Formula, Symmetry, Functional, Result, experiment
PtInF6, P-1, DFT (r2SCAN), maximum sphere-projected spin moment 0.55 Bohr magnetons, -
Mg14VZn, No. 187, DFT (r2SCAN), maximum sphere-projected spin moment 3.07 Bohr magnetons, -
ZrMoCr4, No. 216, DFT (r2SCAN), maximum sphere-projected spin moment 1.00 Bohr magnetons, -
CsFeCl3·2H2O, No. 54, r²SCAN+U, maximum sphere-projected spin moment 3.49 Bohr magnetons; energy of the lowest competing magnetic order relative to the lowest altermagnetic order -0.1 meV per magnetic atom, -
MnCo, No. 8, DFT (r2SCAN), maximum sphere-projected spin moment 3.45 Bohr magnetons, -
flinkite (Mn3(AsO4)(OH)4), -, r²SCAN+U, maximum sphere-projected spin moment 4.23 Bohr magnetons; mean spin-splitting energy over the uppermost 1 eV of the occupied bands 0.001 eV; avg. spin splitting (CBM to CBM + 1 eV) 0.00 eV; energy of the lowest competing magnetic order relative to the lowest altermagnetic order 0.7 meV per magnetic atom, -
BaMnS3, No. 15, DFT (r2SCAN), maximum sphere-projected spin moment 2.91 Bohr magnetons; energy of the lowest competing magnetic order relative to the lowest altermagnetic order -7.9 meV per magnetic atom, -
BiFe(SeO3)3, P212121, r²SCAN+U, maximum sphere-projected spin moment 4.01 Bohr magnetons; mean spin-splitting energy over the uppermost 1 eV of the occupied bands 0.013 eV; avg. spin splitting (CBM to CBM + 1 eV) 0.006 eV; energy of the lowest competing magnetic order relative to the lowest altermagnetic order 2.7 meV per magnetic atom, -
KGd2CuSe4, No. 63, r²SCAN+rVV10, maximum sphere-projected spin moment 6.98 Bohr magnetons; energy of the lowest competing magnetic order relative to the lowest altermagnetic order -3.4 meV per magnetic atom, -
Na2PbUTe4, P2/m, r²SCAN+rVV10, maximum sphere-projected spin moment 2.18 Bohr magnetons, -
Hf3VRu4, P4/mmm, DFT (r2SCAN), maximum sphere-projected spin moment 1.08 Bohr magnetons, -
Sc3Ti4, No. 176, DFT (r2SCAN), maximum sphere-projected spin moment 0.71 Bohr magnetons, -
BaCa4Co2N4, No. 130, DFT (r2SCAN), maximum sphere-projected spin moment 1.57 Bohr magnetons; energy of the lowest competing magnetic order relative to the lowest altermagnetic order -0.9 meV per magnetic atom, -
Mg3MnTe4, No. 115, r²SCAN+rVV10, maximum sphere-projected spin moment 4.37 Bohr magnetons, -
RbTl2UI8, No. 2, r²SCAN+U, maximum sphere-projected spin moment 1.61 Bohr magnetons, -
Cr3Rh, No. 223, DFT (r2SCAN), maximum sphere-projected spin moment 2.42 Bohr magnetons, -
Ba2Fe2Si2C, No. 12, DFT (r2SCAN), maximum sphere-projected spin moment 1.61 Bohr magnetons, -
AgCrS2, No. 194, DFT (r2SCAN), maximum sphere-projected spin moment 2.75 Bohr magnetons; mean spin-splitting energy over the uppermost 1 eV of the occupied bands 0.004 eV; avg. spin splitting (CBM to CBM + 1 eV) 0.051 eV; energy of the lowest competing magnetic order relative to the lowest altermagnetic order 2.2 meV per magnetic atom, "AgCrS2 (R3m): ordered moment 2.66 μB (for Cr, 1.5 K, neutron powder diffraction)"
CuGa2O(SeO3)3, No. 53, r²SCAN+U, maximum sphere-projected spin moment 0.72 Bohr magnetons; energy of the lowest competing magnetic order relative to the lowest altermagnetic order -2.2 meV per magnetic atom, -
HfMnAl, Imma, DFT (r2SCAN), maximum sphere-projected spin moment 3.25 Bohr magnetons; energy of the lowest competing magnetic order relative to the lowest altermagnetic order -29 meV per magnetic atom, -
Rb2LiCrBr6, No. 164, r²SCAN+U+rVV10, maximum sphere-projected spin moment 2.90 Bohr magnetons, -
Sr3MnSi2O8, No. 164, r²SCAN+U, maximum sphere-projected spin moment 4.24 Bohr magnetons, -
NbCoIr2, No. 38, DFT (r2SCAN), maximum sphere-projected spin moment 1.56 Bohr magnetons; energy of the lowest competing magnetic order relative to the lowest altermagnetic order -52 meV per magnetic atom, -
BaGdCuSeS2, No. 63, r²SCAN+rVV10, maximum sphere-projected spin moment 6.96 Bohr magnetons; energy of the lowest competing magnetic order relative to the lowest altermagnetic order -0.5 meV per magnetic atom, -
Hf2Fe3Pt, No. 194, DFT (r2SCAN), maximum sphere-projected spin moment 2.62 Bohr magnetons; energy of the lowest competing magnetic order relative to the lowest altermagnetic order -316 meV per magnetic atom, -
Ni6InTe2, I4mm, DFT (r2SCAN), maximum sphere-projected spin moment 0.26 Bohr magnetons, -
V2Br5Cl, No. 1, r²SCAN+U+rVV10, maximum sphere-projected spin moment 1.77 Bohr magnetons, -
NaPaCl5, No. 15, r²SCAN+rVV10, maximum sphere-projected spin moment 0.92 Bohr magnetons; mean spin-splitting energy over the uppermost 1 eV of the occupied bands 0.001 eV; avg. spin splitting (CBM to CBM + 1 eV) 0.007 eV; energy of the lowest competing magnetic order relative to the lowest altermagnetic order 0.0 meV per magnetic atom, -
Cu2O3, Ia-3, DFT (r2SCAN), maximum sphere-projected spin moment 0.71 Bohr magnetons; mean spin-splitting energy over the uppermost 1 eV of the occupied bands 0.030 eV; avg. spin splitting (CBM to CBM + 1 eV) 0.032 eV; energy of the lowest competing magnetic order relative to the lowest altermagnetic order 0.0 meV per magnetic atom, -
Gd2Ti4O11, No. 15, DFT (r2SCAN), maximum sphere-projected spin moment 6.86 Bohr magnetons; energy of the lowest competing magnetic order relative to the lowest altermagnetic order -0.2 meV per magnetic atom, -
Y2ScZrSb2, No. 71, r²SCAN+rVV10, maximum sphere-projected spin moment 0.91 Bohr magnetons, -
Rb4MnBr6, No. 167, r²SCAN+U+rVV10, maximum sphere-projected spin moment 4.59 Bohr magnetons; mean spin-splitting energy over the uppermost 1 eV of the occupied bands 0.003 eV; avg. spin splitting (CBM to CBM + 1 eV) 0.004 eV; energy of the lowest competing magnetic order relative to the lowest altermagnetic order 0.0 meV per magnetic atom, -